DFT results

| Crystal | Space group | Case | experimental value | Theory | Remark | Result |
|---|---|---|---|---|---|---|
| Bi3Se4 | R-3m | - | - | PBEsol+SOC | - | theoretical bandgap energy 0.00 eV |
| C22H18Cl2N2Pd | P-1 | under 2 GPa | - | HSE06+D3(BJ) | - | theoretical direct gap E_g,dir 3.737 eV |
| ScWCr | Imma | - | - | MACE-MPA-0 (machine-learned potential) | - | bulk modulus B 142 GPa |
| Ag3TlGa2Te6 | I-4 | - | - | HSEsol | - | theoretical bandgap energy 0.77 eV |
| Rb2MnBr4 | Fmmm | - | - | r²SCAN | - | mean atomic volume 34.5 A^3/atom |
| Si5C | P2/m | -0.75% biaxial strain in the (001) plane | - | GGA-PBEsol | - | mean atomic volume 16.1 A^3/atom |
| Hf3Te | I-4 | - | - | r²SCAN | - | mean atomic volume 22.0 A^3/atom |
| MnCa2S3 | C2/m | - | - | GGA-PBEsol | - | unit cell dimension a 6.709 Å; b-axis length 3.856 Å; unit-cell edge length c 9.358 Å; D_calc 3.173 g/cm³; mean distance to the closest neighbouring atom 2.689 Å; ∠(a, c) of the conventional cell 90.16 ° |
| CeCo3B2 | P6/mmm | +1% biaxial strain in the (0001) plane | - | GGA-PBEsol | - | DOS near E_F (about ±0.2 eV) 0.602 states/eV per atom; elastic strain energy 2.300 meV/atom; average in-plane stress (tensile positive) 3.221 GPa |
| magnesiochromite (Cr2MgO4) | - | - | Cr2MgO4 (Fd-3m): band gap 3.1 eV (nanostructure) | DSH | not the ground state | theoretical bandgap energy 6.59 eV |
| Sc3As2Se | P6_3/mmc | uniaxially strained by -3% along [0001] | - | GGA-PBEsol | - | mean atomic volume 19.7 A^3/atom |
| Lu6Se5 | C2/m | (001) biaxial strain, ε_∥ = +1.6%, ε_⊥ = 0 | - | HSE06 | - | DOS near E_F (about ±0.4 eV) 0.468 states/eV per atom |
| ReKBr6 | R-3 | - | - | r²SCAN | - | DOS near E_F (about ±0.2 eV) 0.496 states/eV per atom; degree of spin polarisation around E_F 99.96 %; maximum atom-resolved spin moment 1.793 μ_B |
| Cd2Pb3S5 | I4/mmm | (100) in-plane biaxial strain of -1.5% | - | PET-OMat-S (machine-learned potential) | - | mean atomic volume 24.4 A^3/atom |
| TiSe5 | Cmcm | - | - | mBEEF | doubtful: it includes the strain energy of another functional's geometry | formation energy -0.54 eV/atom |
| cubic SnO2 | Pa-3 | +2.25% [110]/[001] shear strain | - | GGA-PBEsol | - | elastic strain energy 1.942 meV/atom; shear component of the stress tensor 2.464 GPa |
| AlFe2RuC | P4/mmm | - | - | MACE-MPA-0 (machine-learned potential) | - | mean atomic volume 11.4 A^3/atom |
| Ba4Au2SbP | P2/m | - | - | GGA-PBEsol | - | D_calc 6.261 g/cm³; mean distance to the closest neighbouring atom 3.262 Å; unit cell dimension a 7.509 Å; b-axis length 4.905 Å; unit-cell edge length c 8.526 Å; ∠(a, c) of the conventional cell 112.2 ° |
| WNb2TaC4 | R3m | - | - | PET-OMAD-S (machine-learned potential) | without LO-TO splitting | top zone-centre optical mode 696 1/cm |
| NiPtCo2 | Amm2 | (100) in-plane biaxial strain of -4.5% | - | LDA | - | maximum atom-resolved spin moment 1.640 μ_B |
| NiMnCoFe3 | P4mm | (001) in-plane biaxial strain of -0.8% | - | rMS-RPBEl | - | DOS near E_F (about ±0.2 eV) 0.966 states/eV per atom; degree of spin polarisation around E_F -37.25 %; maximum atom-resolved spin moment 2.905 μ_B |
| C16H4F6P2Se2 | P-1 | at 1.5 GPa | - | r2SCAN+D3(BJ) | - | m_h* (harmonic average over directions) 1.903 m_0 |
| Sn2Cu3Pd3 | Pmmm | - | - | PET-OMat-S (machine-learned potential) | - | arithmetic mean of the Voigt and Reuss shear moduli 32.57 GPa; isotropic Young's modulus in the Voigt–Reuss–Hill (VRH) scheme 90.01 GPa; Poisson's ratio (Hill) 0.382; isotropic aggregate V_P 4.123 km/s; transverse wave speed c_T in a polycrystalline solid 1.802 km/s; Debye temperature from elastic constants 243.2 K |
| CeV2 | P6/mmm | on the lattice of LuV2 | - | LDA | - | net magnetization 0.00 μB/atom |